Computed values

Task: estimate the PBEsol result for AuBe5-type LuCu5 (keeping the UCu5 lattice) (remark: without LO-TO splitting).
Answer: top optical phonon 324 cm-1

Q: What does r²SCAN-L give for Sr4CaZn [P4/mmm, no. 123]?
A: The density of states within about 0.2 eV of the Fermi level is 1.221 states/eV per atom.

Task: estimate the HSE06+D3(BJ) result for CH4N2O [P-42_1m, no. 113] (under 3 GPa).
Answer: theoretical band gap 6.82 eV
In experiments on CH4N2O (P-421m) at ambient pressure, the optical gap is 6.18 eV (optical data).

Task: estimate the PBEsol result for URhIn [P-62m, no. 189].
Answer: lattice constant a 7.120 Å, lattice constant c 4.110 Å, density 12.58 g/cm³, mean distance to the nearest neighbour 2.797 Å, shortest distance from U to its first shell of neighbours 2.964 Å and longest distance from U to its first shell of neighbours 3.310 Å

Q: What does LDA give for GeCl4 [I-42m, no. 121] (under 6 GPa)?
A: The volume is 20.2 Å³/atom.
In experiments on GeCl4 (P21/c) at ambient pressure, the volume is 29.76 Å³/atom (193 K, diffraction).

Q: What does rev-vdW-DF2 give for VPt2S2Se4 [P-3m1, no. 164] (magnetic ordering: ferromagnetic)?
A: The energy of formation is -0.52 eV/atom.

Q: What does LDA give for Cd2In3MnS8 [R-3m, no. 166]?
A: The density of states within about 0.4 eV of the Fermi level is 0.300 states/eV per atom, the spin polarisation near the Fermi level is -66.15 % and the largest spin moment on one atom is 2.107 μB.

Task: estimate the PBEsol result for HgInN3O6 [R3, no. 146].
Answer: volume 14.8 Å³/atom

Q: What does PBEsol give for V2InN [P6_3/mmc, no. 194]?
A: The density of states within about 0.2 eV of the Fermi level is 0.767 states/eV per atom, the shear modulus (Hill average) is 91.46 GPa, the Young's modulus (Hill average) is 233.2 GPa, the elastic constant C11 is 281.6 GPa, the elastic constant C12 is 104.6 GPa and the elastic constant C13 is 124.2 GPa.

Task: estimate the MGGAC result for Ba2Zn2AsSbF2 [P4mm, no. 99].
Answer: hole mass (harmonic mean over directions) 0.396 m_e

Task: estimate the PET-OMat-S (machine-learned potential) result for ZrPd6Ga [Cmmm, no. 65] (ordered variant in Cmmm).
Answer: volume 15.8 Å³/atom

Q: What does r2SCAN give for CeCoNiAs2 [P4/nmm, no. 129] (uniaxial strain ∥ [110]: -3.6%)?
A: The lattice constant a is 4.127 Å, the lattice constant c is 9.270 Å, the density is 8.582 g/cm³, the mean distance to the nearest neighbour is 2.485 Å, the shortest distance from Ce to its first shell of neighbours is 3.039 Å and the longest distance from Ce to its first shell of neighbours is 3.548 Å.